The (0001) face of rhombohedral BeReON₂H in R3m was studied in r2SCAN+rVV10 (remark: may be polar), where its surface energy γ equals 2.01 J m-2.
monoclinic NaAgAl₂F₈ in P2₁/m was studied in DFT (r2SCAN), where its G-modulus equals 37 GPa and its modulus of elasticity equals 93 GPa.
monoclinic Ga₄Sn₃O₁₂ in C2/m was studied in hybrid DFT (HSE06), where its calculated Eg^dir equals 3.62 eV, its calculated band gap in the presence of spin-orbit coupling equals 3.62 eV, its density ρ equals 6.16 g/cm3 and its signed distance to the hull of all other phases (positive above) equals 9 meV atom⁻¹.
Within r2SCAN+rVV10, the (001) face of monoclinic Ga(OH)₂F in P2₁/c is found to have an electron affinity χ from a semilocal functional of 2.43 eV and a VBM depth below vacuum (semi-local functional) of 7.25 eV.
Within DFT (r2SCAN), hexagonal Ni₂₁In₁₄Sn₅Sb₂ in P6/mmm is found to have a volume per atom of 17.0 A^3/atom.
tetragonal LiIn₃As₂Te₂ in P4̄m2 was studied in hybrid DFT (HSE06), where its calculated Eg^dir equals 1.14 eV and its calculated band gap in the presence of spin-orbit coupling equals 0.94 eV.
Within DFT (r2SCAN), monoclinic LiPbB₅O₁₀ in P2₁/c is found to have a G-modulus of 55 GPa and a modulus of elasticity of 136 GPa.
Within DFT (r2SCAN), monoclinic Ti₃N₄ in C2/m is found to have a bulk modulus B0 of 225 GPa. Measurements on Ti3N4 (I-43d) find a bulk modulus of 290 GPa (X-ray P-V equation of state in a diamond anvil cell).
Within DFT (r2SCAN), CaNi3ZnC in P6/mmm is found to have a bulk modulus B0 of 137 GPa.
trigonal Cs₂PrTe₂Br in P3̄m1 was studied in hybrid DFT (HSE06) (remark: 4f levels left out), where its calculated band-gap energy equals 2.19 eV.
Within DFT (r2SCAN), a neutral osmium monovacancy (VOs) in orthorhombic Er₈Os₅Cu₃ in Pmm2 (remark: 4f moments left out) is found to have a vacancy-induced Δμ_tot of 0.00 Bohr magnetons.
metamunirite (NaVO₃) was studied in r2SCAN+rVV10, where its G-modulus equals 24 GPa and its modulus of elasticity equals 60 GPa.
Within hybrid DFT (HSE06), rhombohedral LaSCl in R3̄m is found to have a calculated band-gap energy of 4.16 eV.
Within the study of adsorption in HSE06 (starting from r2SCAN's structures), the (120) face of orthorhombic Sr₂Be₃Al₂O₈ in Pmn2₁ is found to have an Ead of F using HSE06 of 0.29 eV.
The (121) face of tetragonal RePt₄ in I4/m was studied in DFT (r2SCAN), where its surface energy γ equals 2.07 J m-2.
Within DFT (r2SCAN), the (107) face of tetragonal NiAg₆Al₂ in I4/mmm (no spin) is found to have an electron work function of 4.43 eV.